Calculated properties

With HSEsol, we obtain for Magnéli phase tetravanadium heptoxide a theoretical direct band gap of 1.99 eV. Experiment gives it a band gap of 0.15 eV.
Calculations on lanthanum oxybromide (space group P4/nmm, no. 129) with r2SCANh yield a theoretical direct band gap of 5.17 eV. In the lab, it shows a band gap of 5.35 eV (powder, diffuse reflectance).
With PBE0, we obtain for calcium fluoride phosphate (space group P63/m, no. 176) a theoretical direct band gap of 8.23 eV.
With PBE0, we obtain for wurtzite cadmium selenide a theoretical direct band gap of 2.13 eV. Experiment gives it a band gap of 1.8 eV (295 K).